DFT results

FeRhPtCu [P4mm, #99] by r²SCAN -> density 12.95 g/cm³, energy above competing phases 25 meV/atom, cohesive energy 5.14 eV/atom, states at Fermi level 0.30 per eV per atom
Cs2TlAsBr6 [Fm-3m, #225] by r2SCAN+rVV10 -> density 4.64 g/cm³, energy above competing phases 34 meV/atom, cohesive energy 2.82 eV/atom
Na2Li2HgAs2 [P63/mmc, #194], no spin by r²SCAN -> formation energy -0.53 eV/atom
β-PbO [Pbcm] by evGW0 -> theoretical band gap 3.04 eV; vs experiment: band gap = 2.7 eV (β-PbO massicot, orthorhombic)
Pb2HgO2Cl2 [C2/m, #12] by HSE06+D3 -> theoretical least direct gap 3.29 eV, density 8.06 g/cm³, energy above competing phases -52 meV/atom
Sr2RuH6 [Fm-3m] by PBE -> shear modulus 32 GPa, Young's modulus 78 GPa
CsBF4 [P63mc] by an optimally tuned hybrid (PBE-based) -> tuned share of exact exchange at short range 48.7 %, spread of the Wannier function that it's tuned on 1.49 Å²
PbFCl-type CaBrF by r2SCAN+rVV10 -> density 3.89 g/cm³, energy above competing phases -41 meV/atom, cohesive energy 4.85 eV/atom
K2Ag2HfTe4 [C222, #21] by r2SCAN+rVV10 -> net magnetic moment 0.00 μB/atom
Pt4Al9Ge [R3m] by a learned potential, which relaxed it where DFT didn't -> volume, as a learned potential alone relaxes it 17.96 Å³ per atom, formation energy, as a learned potential alone relaxes it -0.706 eV per atom, energy above rivals, as a learned potential alone relaxes it 79 meV per atom
CaSn2As2 [R-3m, #166] by r2SCAN+rVV10 -> density 5.47 g/cm³, energy above competing phases -50 meV/atom, cohesive energy 3.68 eV/atom, states at Fermi level 0.06 per eV per atom
NaLi2YP2 [P-3m1, #164] by PET-OMAD, Reuss's bound at 300 K (on a structure that the potential relaxed and DFT didn't) -> Reuss bulk modulus at 300 K by a learned potential 31 GPa
Cs2HgThI6 [Fm-3m] by HSEsol -> volume 55.0 Å³/atom
MnCo3NiGa3 [R-3m, #166] by PBE -> net magnetic moment 0.67 μB/atom
Mn2O(BO3) [P21/c] by r2SCAN+U -> volume 10.3 Å³/atom
Ba3Tm2O6 [Cmcm] by HSE06 -> formation energy -3.11 eV/atom
NaPbI3 [R3c] by r2SCAN+rVV10 -> net magnetic moment 0.00 μB/atom
ScNiP [P-62m, #189] by r²SCAN -> formation energy -1.23 eV/atom
Ti3ZnGa6 [Cmmm, #65] by r²SCAN -> formation energy -0.45 eV/atom
LuPt2BeSi [P4/nmm, #129] by r²SCAN -> net magnetic moment 0.00 μB/atom
Na2UF6 [P4/nmm, #129] by r2SCAN+U -> volume 13.6 Å³/atom; vs experiment: Na2UF6 (P3): volume = 13.01 Å³/atom (diffraction)
BiPt2Te3 [P-3m1] by r2SCAN+rVV10 -> density 10.71 g/cm³, energy above competing phases 4 meV/atom, cohesive energy 4.11 eV/atom, states at Fermi level 0.40 per eV per atom
HgV2O6 [I41, #80] by PBE -> volume 56.6 Å³/atom; vs experiment: HgV2O6 (Pbca): volume = 11.81 Å³/atom (diffraction)
ordered Cs0.8K0.2F [R-3m, #166] by HSE06 -> theoretical least direct gap 7.55 eV, density 4.24 g/cm³, energy above competing phases 15 meV/atom
CdInGaTe4 [I-4, #82] by HSE06 -> theoretical least direct gap 1.79 eV
CsZnAs [P4/nmm, #129] by r2SCAN+rVV10 -> density 5.50 g/cm³, cohesive energy 2.39 eV/atom, states at Fermi level 0.02 per eV per atom
RhSbO4 [P2/c, #13] by r²SCAN -> net magnetic moment 0.00 μB/atom
CrV2O5 [Cc, #9] by r2SCAN+U -> net magnetic moment 0.75 μB/atom
Ag2GeTe3 [Cc], gap: HSE06, wavelength: 589, thickness: 500 by r2SCAN+rVV10 with independent particles and HSE06's gap, at long wavelengths -> long-wave refractive index by independent particles 3.87, long-wave birefringence by independent particles 0.318
TlFeO2 [Ima2, #46], transition: Néel by r2SCAN+U fit to orders -> Curie-Weiss temperature by the fit to orders -1284 K, magnon bandwidth by the fit to orders 124 meV, magnon speed by the fit to orders 39.8 km/s
LiCaRhCl6 [R3, #146] by r²SCAN -> density 2.78 g/cm³, cohesive energy 3.62 eV/atom
CoGe [P6/mmm, #191] by r²SCAN -> volume 13.5 Å³/atom